r2SCAN+rVV10 gives Li2SrSnTe4 (I-42m) a bulk modulus B of 28 GPa.
r2SCAN+U predicts that SrBiFeTiO6 (R3) has a bulk modulus B of 122 GPa.
r2SCAN+U predicts that Ca8La8Mn7Fe8HfO48 (P1) has a bulk modulus B of 183 GPa.
r2SCAN+U gives Ba2La2Co4O11 (Pmmm) a bulk modulus B of 139 GPa.
r2SCAN predicts that Y3Se2 (Pnma) has a bulk modulus B of 74 GPa.
In experiments on GdBO3 (monoclinic pseudo-vaterite, C2/c), the bulk modulus is 170 GPa (nanostructure, 300 K, synchrotron powder XRD in diamond anvil cell). r2SCAN gives gadolinium borate (C2/c) a bulk modulus B of 171 GPa.
r2SCAN gives Tb5Zn4In (P4/mmm) a bulk modulus B of 65 GPa.
r2SCAN gives Li2PbSiO4 (I-42m) a bulk modulus B of 98 GPa.
r2SCAN predicts that Ca2CuIn3 (Cm) has a bulk modulus B of 50 GPa.
r2SCAN+rVV10 gives In4SnSe4 (Pa-3) a bulk modulus B of 30 GPa.
r2SCAN predicts that Mg16CdAl12 (I-43m) has a bulk modulus B of 54 GPa.
r2SCAN+rVV10 predicts that La3InTe6 (Pnnm) has a bulk modulus B of 51 GPa.